At the PBEsol level, Sc2InGaN4 (P2/m) shows a cell parameter a of 5.379 angstrom, a lattice parameter b of 3.190 angstrom, a unit-cell edge length c of 5.518 angstrom, a D_calc of 6.161 g cm⁻³, a mean NN distance of 2.211 angstrom and a conventional unit cell angle β of 109.8 deg. According to PBE, theta-alumina has a cell parameter a of 11.93 angstrom, a lattice parameter b of 2.941 angstrom, a unit-cell edge length c of 5.671 angstrom, a D_calc of 3.509 g cm⁻³, a mean NN distance of 1.803 angstrom and a conventional unit cell angle β of 104.0 deg. Measurements on it find a = 11.795, b = 2.91, c = 5.621 Å (powder, diffraction structure refinement, on the paper's own axes) and a density of 3.56 g/cm³ (θ, monoclinic). At the PBE+D3(BJ) level, trigonal Te (P3221) (-4.5% uniaxial strain along [1-100]) shows a cell parameter a of 4.184 angstrom, a unit-cell edge length c of 6.041 angstrom, a D_calc of 6.740 g cm⁻³, a mean NN distance of 2.918 angstrom, a shortest Te–neighbor distance in the first coordination shell of 2.918 angstrom and a longest Te bond length in the first coordination shell of 2.929 angstrom. Experimentally, unstrained Te (hexagonal A8, P3121) has a = 4.457, c = 5.926 Å. Experimentally, unstrained Te (hexagonal-rhombohedral, P3121) has a density of 6.24 g/cm³ (293 K). At the PBE level, Nb₂TaC₃ (C2/m, No. 12) (Immm-type ordering) shows a cell parameter a of 5.485 angstrom, a lattice parameter b of 9.512 angstrom, a unit-cell edge length c of 3.170 angstrom, a D_calc of 9.906 g cm⁻³ and a mean NN distance of 2.234 angstrom.